Calculated properties

[r²SCAN+rVV10] tetragonal K2OsBr6 (potassium hexabromoosmate(IV)) (No. 139): volume = 29.8 Å³/atom [experiment: K2OsBr6 (Fm-3m): volume = 30.35 Å³/atom (diffraction)]